Computed values

Task: estimate the DFT-PBE result for hexagonal LaCrGe3 (P6_3/mmc).
Answer: V/N 19.2 Å³/atom
Measurements on it find a volume of 19.20 Å³/atom (295 K, diffraction).